Computed values

PET-OMat-S (machine-learned potential) run on In6Se7 (P21/m), pressurized to 1.5 GPa finished: volume per atom = 26.0 Å^3/atom; vs expt.: In6Se7 (P21) at ambient pressure: volume 25.55 Å³/atom (diffraction)
revPBE+D3 run on wurtzite aluminium arsenide finished: volume per atom = 23.1 Å^3/atom; vs expt.: AlAs (F-43m): volume 22.67 Å³/atom (diffraction)
WC run on SrSnHf2O6 (Pmm2) finished: electron effective mass = 0.70 mₑ
rigid-ion Morse (force field) run on Li2MgZrO4 (I-4m2), -0.8% uniaxial strain along [001] (remark: without LO-TO splitting) finished: highest optical phonon frequency at Γ = 820 cm⁻¹
LAK run on Ti4WC5 (R-3m), (0001) plane strained biaxially by +1.6%, remaining dimensions unchanged finished: density of states N(E) averaged over approximately E_F ± 0.2 eV = 0.214 states/eV per atom
GFN1-xTB (tight binding) run on Si2GeSn (P-4m2), -2% biaxial strain in the (001) plane finished: volume per atom = 24.5 Å^3/atom
PET-MAD-S 1.6+D3(BJ) (machine-learned potential) run on anosovite-type tritantalum pentanitride, -2% biaxial strain parallel to (001) finished: E(ε) − E(0) = 15.21 meV atom⁻¹, half-trace of the in-plane stress tensor (compression negative) = -9.785 GPa
HSE06@PBE run on SiAs2O7 (P63/m) finished: calculated direct band gap = 5.116 eV